Computed values

Formula, Space group, Case, Method, Remark, Result, lab value
α-PbO2-type MnF₂, -, -, r²SCAN+U, -, volume 12.9 Å³/atom, MnF2 (P42/mnm): volume 13.10 Å³/atom (diffraction)
Ba₃Bi₂O₆, "I4/mmm, no. 139", -, G0W0 from HSE06 with spin-orbit coupling, -, inversion energy by G0W0 (negative if inverted) 1.98 eV; margin of the class by G0W0 1.98 eV, -
SrZnGe2, Cmcm, -, the RPA on the bulk modulus (on r²SCAN's orbitals), -, bulk modulus by the RPA 57.8 GPa, -
WAlB, "Cmcm, no. 63", -, DFT-r2SCAN, -, energy of formation -0.33 eV/atom, -
Ba₂ZnO₃, "Pnma, no. 62", -, DFT-r2SCAN, -, volume 17.2 Å³/atom, Ba2ZnO3 (C2/c): volume 17.36 Å³/atom (diffraction)
Zn₃MnS₄, "P4̄m2, no. 115", -, DFT-r2SCAN, -, energy of formation -1.01 eV/atom, -
scheelite-type BaMoO₄, -, "gap: HSE06, wavelength: 589, thickness: 500", r²SCAN+U, -, calculated Kane energy of the transition across the least direct gap 0.00 eV, -
Sc₂In, "P6₃/mmc, no. 194", -, DFT-r2SCAN, the magnetic order is undecided, largest atomic moment 0.42 μB; magnetisation 0.16 T; size of the spin polarisation at Fermi level 81 %; lead of parallel spins over the best other order 1 meV per magnetic atom, -